Simulation summary

RbYAl$_8$ in C2/m, no. 12, biaxial ε$_∥$ = +1%, (010) plane by DFT-LDA -> longest Rb bond length in the first coordination shell 4.317 angstrom, ε$_⊥$ (normal to the (010) plane) -0.858 %
SnSi$_3$O$_8$ in C2, no. 5 by GGA-PBEsol (remark: without LO-TO splitting) -> highest Γ-point phonon frequency 1161 cm-1
TiO2-II in Pbcn by GGA-PBEsol -> static dielectric constant 65.5 [experimental value: TiO2 (phase not stated): static permittivity = 100 (same at 1 MHz)]
Re$_2$Se$_3$Te in P3m1, no. 156 by WC -> DOS within ~0.4 eV of E$_F$ 0.774 states/eV per atom, maximum site-projected spin moment 0.000 Bohr magnetons
HfTaC$_2$ in P4/mmm, no. 123 by LDA+SOC -> calculated E$_{gap}$ 0.00 eV
YSi$_2$ in P6/mmm, no. 191 by PET-MAD-S 1.6 (machine-learned potential) -> B$_0$ 81 GPa
PdP$_2$ in C2/c, no. 15 by GGA-PBEsol -> B$_0$ 124 GPa
InB$_2$N$_3$, two-dimensional crystal, ΔL/L$_0$ = +3% along the in-plane direction orthogonal to a shortest lattice vector, other dimensions clamped by DFT-LDA -> elastic strain energy 18.93 meV atom⁻¹, 2D uniaxial stress σ (positive in tension) 5.811 N/m
HfSi$_3$C$_3$Sn in R3m, no. 160 by vdW-DF-cx -> E$_{form}$ 0.02 eV/atom
h-BN, [1$\bar{1}$00] axis strained uniaxially by +2% by HSE06@PBE -> calculated E$_g$^dir 4.760 eV [experimental value: BN (hexagonal layered, P63/mmc): smallest direct gap = 6.36 eV (film, 300 K, photocurrent excitation spectroscopy)]
CdZn$_3$Te$_4$ in Amm2, no. 38 by r²SCAN -> directionally averaged hole effective mass (harmonic mean) 0.223 m_e
AuAlPt$_2$F$_{12}$ in P$\bar{1}$, no. 2 by GGA-PBEsol -> directionally averaged hole effective mass (harmonic mean) 2.921 m_e